{"formula": "GaAg2BSe4", "sg": "Ama2", "xc": "GGA-PBEsol", "lattice constant a [Å]": 8.084, "lattice constant b [Å]": 8.155, "lattice constant c [Å]": 10.57, "density [g/cm³]": 5.835, "mean distance to the nearest neighbour [Å]": 2.239}
{"formula": "FeTa5", "sg": "Cmmm", "case": "FM spin arrangement", "xc": "r²SCAN", "lattice constant a [Å]": 4.647, "lattice constant b [Å]": 13.43, "lattice constant c [Å]": 3.249, "density [g/cm³]": 15.73, "mean distance to the nearest neighbour [Å]": 2.722}
{"formula": "BaLaNiSbO6", "sg": "Cm", "case": "at 2 GPa", "xc": "HSE", "lattice constant a [Å]": 9.786, "lattice constant b [Å]": 5.658, "lattice constant c [Å]": 5.697, "density [g/cm³]": 7.145, "mean distance to the nearest neighbour [Å]": 2.092, "shortest distance from Sb to its first shell of neighbours [Å]": 1.963}
{"formula": "ZnNi6Mn", "sg": "P-6m2", "case": "uniaxial strain ∥ [1-100]: -3.6%", "xc": "r²SCAN", "lattice constant a [Å]": 4.925, "lattice constant c [Å]": 4.092, "density [g/cm³]": 8.882, "mean distance to the nearest neighbour [Å]": 2.440, "shortest distance from Ni to its first shell of neighbours [Å]": 2.422, "longest distance from Ni to its first shell of neighbours [Å]": 2.654}
{"formula": "CrNbN", "sg": "P4/nmm", "case": "uniaxial strain ∥ [110]: +0.5%", "lab value": "unstrained CrNbN (P4/nmm): a = 3.029, c = 7.36 Å (powder X-ray diffraction)", "xc": "r²SCAN", "lattice constant a [Å]": 3.013, "lattice constant c [Å]": 7.350, "density [g/cm³]": 7.912, "mean distance to the nearest neighbour [Å]": 2.077, "shortest distance from Nb to its first shell of neighbours [Å]": 2.145, "longest distance from Nb to its first shell of neighbours [Å]": 2.323}
{"formula": "Cu2AgCo9", "sg": "P-1", "case": "under biaxial strain of -0.5% in the (001) plane", "xc": "GGA-PBEsol", "lattice constant a [Å]": 4.318, "lattice constant b [Å]": 6.608, "lattice constant c [Å]": 9.728, "density [g/cm³]": 9.576, "mean distance to the nearest neighbour [Å]": 2.428, "shortest distance from Ag to its first shell of neighbours [Å]": 2.530}
{"formula": "AlInCu2O4", "sg": "P2/m", "case": "under biaxial strain of +1% in the (100) plane", "xc": "r²SCAN", "lattice constant a [Å]": 5.385, "lattice constant b [Å]": 3.089, "lattice constant c [Å]": 6.048, "density [g/cm³]": 5.813, "mean distance to the nearest neighbour [Å]": 1.897, "shortest distance from O to its first shell of neighbours [Å]": 1.848}
{"formula": "Sn3Si5C6Ge2", "sg": "P3m1", "case": "-0.8% biaxial strain in the (0001) plane", "xc": "r2SCAN+rVV10", "lattice constant a [Å]": 3.259, "lattice constant c [Å]": 25.63, "density [g/cm³]": 5.030, "mean distance to the nearest neighbour [Å]": 2.009, "shortest distance from Si to its first shell of neighbours [Å]": 1.861, "strain normal to the (0001) plane [%]": 0.247}
{"formula": "Te2Se", "sg": "R3m", "case": "under biaxial strain of +2.4% in the (0001) plane", "xc": "HSE06+D3", "lattice constant a [Å]": 4.133, "lattice constant c [Å]": 19.20, "density [g/cm³]": 5.863, "mean distance to the nearest neighbour [Å]": 2.886, "shortest distance from Te to its first shell of neighbours [Å]": 2.833, "longest distance from Te to its first shell of neighbours [Å]": 2.994}
{"formula": "Hg4MgS2Se3", "sg": "R3m", "case": "under biaxial strain of -0.75% in the (0001) plane", "xc": "r²SCAN", "lattice constant a [Å]": 4.235, "lattice constant c [Å]": 52.67, "density [g/cm³]": 6.866, "mean distance to the nearest neighbour [Å]": 2.583, "shortest distance from S to its first shell of neighbours [Å]": 2.522, "longest distance from S to its first shell of neighbours [Å]": 2.581}
{"formula": "CaAu5Si2", "sg": "Immm", "xc": "r²SCAN", "lattice constant a [Å]": 4.260, "lattice constant b [Å]": 7.138, "lattice constant c [Å]": 10.02, "density [g/cm³]": 11.79, "mean distance to the nearest neighbour [Å]": 2.508, "shortest distance from Ca to its first shell of neighbours [Å]": 3.318}
{"formula": "Cu2Au9Mn", "sg": "P4/mmm", "case": "external pressure of 15 GPa", "xc": "r²SCAN", "lattice constant a [Å]": 3.967, "lattice constant c [Å]": 11.59, "density [g/cm³]": 17.80, "mean distance to the nearest neighbour [Å]": 2.758, "shortest distance from Cu to its first shell of neighbours [Å]": 2.743, "longest distance from Cu to its first shell of neighbours [Å]": 2.805}
{"formula": "CdGa3", "sg": "Cmmm", "case": "+1% uniaxial strain along [010]", "xc": "r²SCAN", "lattice constant a [Å]": 6.248, "lattice constant b [Å]": 8.391, "lattice constant c [Å]": 2.915, "density [g/cm³]": 6.988, "mean distance to the nearest neighbour [Å]": 2.915, "shortest distance from Ga to its first shell of neighbours [Å]": 2.915}
{"formula": "Ag5SbO4Se", "sg": "P4/nmm", "xc": "r²SCAN", "lattice constant a [Å]": 7.241, "lattice constant c [Å]": 7.262, "density [g/cm³]": 7.013, "mean distance to the nearest neighbour [Å]": 2.170}
{"formula": "AgCuS", "sg": "Cmcm", "lab value": "a = 4.06, b = 6.66, c = 7.99 Å (diffraction, on the paper's own axes), density 6.26 g/cm³ (stromeyerite, calculated from X-ray cell)", "xc": "r²SCAN", "lattice constant a [Å]": 3.935, "lattice constant b [Å]": 6.767, "lattice constant c [Å]": 8.263, "density [g/cm³]": 6.143, "mean distance to the nearest neighbour [Å]": 2.317}
{"formula": "C18H8B2N4O4", "sg": "P-1", "case": "external pressure of 2 GPa", "lab value": "C18H8B2N4O4 (P-1): a = 5.962, b = 6.024, c = 12.686 Å (single crystal, 173 K, single-crystal X-ray diffraction, on the paper's own axes)", "xc": "r2SCAN+D3(BJ)", "lattice constant a [Å]": 5.516, "lattice constant b [Å]": 5.745, "lattice constant c [Å]": 12.18, "density [g/cm³]": 1.710, "mean distance to the nearest neighbour [Å]": 1.193, "shortest distance from H to its first shell of neighbours [Å]": 1.076}
{"formula": "CrB-type niobium monoboride", "sg": "Cmcm", "case": "under biaxial strain of +1.5% in the (001) plane", "lab value": "NbB (Cmcm): a = 3.298, b = 8.724, c = 3.166 Å (diffraction, on the paper's own axes); unstrained NbB (Cmcm): density 7.5 g/cm³", "xc": "r²SCAN", "lattice constant a [Å]": 3.346, "lattice constant b [Å]": 8.874, "lattice constant c [Å]": 3.142, "density [g/cm³]": 7.385, "mean distance to the nearest neighbour [Å]": 2.146, "shortest distance from B to its first shell of neighbours [Å]": 1.868}
{"formula": "Al4HfSc", "sg": "F-43m", "xc": "r²SCAN", "lattice constant a [Å]": 7.480, "density [g/cm³]": 5.260, "mean distance to the nearest neighbour [Å]": 2.794}
{"formula": "L12 Fe3Pt", "sg": "Pm-3m", "lab value": "a = 3.73 Å (L1_2, ordered, below 850 C)", "xc": "r²SCAN", "lattice constant a [Å]": 3.743, "density [g/cm³]": 11.48, "mean distance to the nearest neighbour [Å]": 2.647, "shortest distance from Pt to its first shell of neighbours [Å]": 2.647, "longest distance from Pt to its first shell of neighbours [Å]": 2.647}
{"formula": "C5H4N2O3S2", "sg": "P-1", "lab value": "a = 5.833, b = 7.459, c = 9.197 Å (293 K, X-ray diffraction, on the paper's own axes)", "xc": "r2SCAN+D3(BJ)", "lattice constant a [Å]": 5.758, "lattice constant b [Å]": 7.339, "lattice constant c [Å]": 8.975, "density [g/cm³]": 1.965, "mean distance to the nearest neighbour [Å]": 1.232, "shortest distance from S to its first shell of neighbours [Å]": 1.733}
{"formula": "Y5O7", "sg": "C2/m", "case": "uniaxial strain ∥ [010]: +4.5%", "xc": "r²SCAN", "lattice constant a [Å]": 10.89, "lattice constant b [Å]": 3.401, "lattice constant c [Å]": 9.436, "density [g/cm³]": 5.503, "mean distance to the nearest neighbour [Å]": 2.276, "shortest distance from Y to its first shell of neighbours [Å]": 2.212}
{"formula": "CuSc5Se6S2", "sg": "R3m", "case": "under biaxial strain of -1% in the (0001) plane", "xc": "HSE", "lattice constant a [Å]": 7.670, "lattice constant c [Å]": 19.22, "density [g/cm³]": 4.204, "mean distance to the nearest neighbour [Å]": 2.501, "shortest distance from Sc to its first shell of neighbours [Å]": 2.460, "longest distance from Sc to its first shell of neighbours [Å]": 2.741}
{"formula": "carbon dioxide", "sg": "Pbcn", "xc": "HSE06+D3", "remark": "doubtful: two programs disagree under rVV10", "lattice constant a [Å]": 4.886, "lattice constant b [Å]": 6.453}
{"formula": "zinc(II) sulfide", "sg": "P6_3mc", "case": "external pressure of 10 GPa", "lab value": "ZnS (16-layer polytype, P63mc) at ambient pressure: a = 3.82, c = 50.08 Å (diffraction); ZnS (phase not stated) at ambient pressure: density 4.08 g/cm³ (CVD material)", "xc": "r²SCAN", "lattice constant a [Å]": 3.682, "lattice constant c [Å]": 48.14, "density [g/cm³]": 4.580, "mean distance to the nearest neighbour [Å]": 2.255, "shortest distance from Zn to its first shell of neighbours [Å]": 2.254, "longest distance from Zn to its first shell of neighbours [Å]": 2.259}
{"formula": "CrCs2ClBr5", "sg": "I4mm", "case": "under biaxial strain of +1.2% in the (001) plane", "xc": "r²SCAN", "lattice constant a [Å]": 7.313, "lattice constant c [Å]": 11.30, "density [g/cm³]": 4.136, "mean distance to the nearest neighbour [Å]": 2.724, "shortest distance from Cr to its first shell of neighbours [Å]": 2.328, "longest distance from Cr to its first shell of neighbours [Å]": 2.530}
{"formula": "Cu3Ni2Ru", "sg": "Pm", "xc": "r²SCAN", "lattice constant a [Å]": 4.395, "lattice constant b [Å]": 2.525, "lattice constant c [Å]": 6.226, "density [g/cm³]": 9.832, "mean distance to the nearest neighbour [Å]": 2.489, "β of the conventional cell [°]": 90.21}
{"formula": "6R-tantalum diselenide", "sg": "R3m", "case": "external pressure of 3 GPa", "lab value": "TaSe2 (6R, R3m) at ambient pressure: a = 3.46, c = 37.9 Å (phase reported at Ta excess x 0.03-0.25); TaSe2 (α) at ambient pressure: density 8.6 g/cm³", "xc": "r2SCAN+D3(BJ)", "lattice constant a [Å]": 3.429, "lattice constant c [Å]": 36.49, "density [g/cm³]": 9.089, "mean distance to the nearest neighbour [Å]": 2.575, "shortest distance from Se to its first shell of neighbours [Å]": 2.573, "longest distance from Se to its first shell of neighbours [Å]": 2.580}
{"formula": "Hf3Ti3CoSeS", "sg": "P-6", "case": "+1.6% biaxial strain in the (0001) plane", "xc": "r²SCAN", "lattice constant a [Å]": 7.145, "lattice constant c [Å]": 3.382, "density [g/cm³]": 9.430, "mean distance to the nearest neighbour [Å]": 2.578, "shortest distance from Se to its first shell of neighbours [Å]": 2.775, "longest distance from Se to its first shell of neighbours [Å]": 2.798}
{"formula": "Nb2PdS6", "sg": "C2/m", "case": "external pressure of 1 GPa", "xc": "r2SCAN+D3(BJ)", "lattice constant a [Å]": 11.60, "lattice constant b [Å]": 3.265, "lattice constant c [Å]": 9.852, "density [g/cm³]": 4.755, "mean distance to the nearest neighbour [Å]": 2.395, "shortest distance from S to its first shell of neighbours [Å]": 2.323}
{"formula": "GaCuMn2", "sg": "P4/mmm", "xc": "GGA-PBEsol", "lattice constant a [Å]": 3.711, "lattice constant c [Å]": 3.597, "density [g/cm³]": 8.150, "mean distance to the nearest neighbour [Å]": 2.584}
{"formula": "SnCs2GeI6", "sg": "R3m", "case": "uniaxial strain ∥ [11-20]: +2%", "xc": "GGA-PBEsol", "lattice constant a [Å]": 8.475, "lattice constant c [Å]": 41.22, "density [g/cm³]": 4.680, "mean distance to the nearest neighbour [Å]": 3.198, "shortest distance from Sn to its first shell of neighbours [Å]": 3.037, "longest distance from Sn to its first shell of neighbours [Å]": 3.092}
{"formula": "C6H8Cl2N2Ni", "sg": "P2/c", "case": "external pressure of 3 GPa", "xc": "r2SCAN+rVV10", "lattice constant a [Å]": 6.448, "lattice constant b [Å]": 9.932, "lattice constant c [Å]": 6.333, "density [g/cm³]": 2.184, "mean distance to the nearest neighbour [Å]": 1.252, "shortest distance from Cl to its first shell of neighbours [Å]": 2.166}